compound	space group	case	theory	remark	result	measured
(H3O)Br·H2O	P-1	-	r2SCAN+rVV10	-	calculated band gap 4.8 eV	-
CsBa2InPa2O9	Amm2	-	DFT-HSE06	-	calculated least direct gap 4.84 eV	-
CrO	P42/mmc	-	DFT-r2SCAN	-	largest atomic moment 2.77 μB; magnetisation 0.00 T; lead of parallel spins over the best other order -316.7 meV per magnetic atom	-
P	I4/mmm	-	optB86b-vdW	-	volume 15 Å³/atom	P (Cmce): volume = 19.03 Å³/atom (293 K, diffraction)
LiLuO2	P21/c	compare: structure	DFT-PBE	-	band gap in PBE 4.20 eV	-
columbite NiNb2O6	-	-	r2SCAN+U	the magnetic order is undecided	largest atomic moment 1.70 μB; magnetisation 0.23 T; lead of parallel spins over the best other order 0.0 meV per magnetic atom	-
Li2Pt(OH)6	P312	-	r2SCAN+rVV10	-	volume 8 Å³/atom	-
TiV2O5	Cc	-	r2SCAN+U	-	formation energy -2.8 eV/atom	-
PtCuBe2	Fm-3m	-	DFT-r2SCAN	-	volume 11 Å³/atom	-
monticellite (CaMgSiO4)	-	-	DFT-HSE06	-	magnetic moment 0.0 μB/atom	-
As4O9F2	I4/m	-	r2SCAN+rVV10	-	volume 13 Å³/atom	-
NaNbO3	R3c	-	DFT-r2SCAN	-	density 4.55 g/cm³; energy above competing phases -51 meV/atom; cohesive energy 5.95 eV/atom	NaNbO3 (orthorhombic, Pbcm): density = 4.55 g/cm³
RaCuSi2O6	P4/mmm	-	r2SCAN+rVV10	-	magnetic moment 0.0 μB/atom	-
FeCr2Se4	C2/m	-	r2SCAN+rVV10	-	volume 19 Å³/atom	-
BiGaO3	R3c	-	DFT-HSE06	-	volume 12 Å³/atom	-
Cd2Al2Te5	Imm2	-	DFT-r2SCAN	-	magnetic moment 0.0 μB/atom	-
TiV3C4	I4/mmm	-	DFT-r2SCAN	-	calculated band gap 0.0 eV	-
RbCdBrCl2	Cmmm	-	DFT-r2SCAN	-	formation energy -1.6 eV/atom	-
Sm2Tl	P63/mmc	-	DFT-PBE	-	formation energy -0.3 eV/atom	-
N2S7O5	P1	-	r2SCAN+D4	-	energy above competing phases 299 meV/atom	-
LiMgVO4	Cmcm	-	r2SCAN+rVV10	-	formation energy -2.8 eV/atom	-
Cu2NiFeO4	P2/m	-	DFT-r2SCAN	-	volume 11 Å³/atom	-
KLi6AsSe2	R-3m	compare: mixture	RPBE	-	volume in RPBE 19.38 Å³ per atom; formation energy in RPBE -0.956 eV per atom	-
ZrP2	Pa-3	-	DFT-PBE	-	magnetic moment 0.0 μB/atom	-
Li2ZnGe3	P63mc	-	DFT-PBE	-	density 4.63 g/cm³; energy above competing phases 18 meV/atom; cohesive energy 2.80 eV/atom; states at Fermi level 0.184 per eV per atom	-
Nb6O13	C2/m	-	DFT-PBEsol	-	density 4.98 g/cm³; states at Fermi level 0.26 per eV per atom	-
Ca2As	I4/mmm	start: HSE06	GW (G0W0@HSE06)	-	calculated band gap 0.8 eV	-
RbMnAs	P4/nmm	-	r2SCAN+rVV10	-	magnetic moment 0.0 μB/atom	-
HfCo2Be	Fm-3m	-	DFT-r2SCAN	-	density 10.31 g/cm³; energy above competing phases 152 meV/atom; cohesive energy 5.10 eV/atom; states at Fermi level 0.30 per eV per atom	-
Ca3Sb2	P-3m1	-	r2SCAN+rVV10	-	magnetic moment 0.0 μB/atom	-
Hg3AsSe4Br	P63mc	-	HSEsol	-	magnetic moment 0.0 μB/atom	-
Th2MoO4(PO4)2	C2/c	-	r2SCAN+U	-	magnetic moment 0.0 μB/atom	-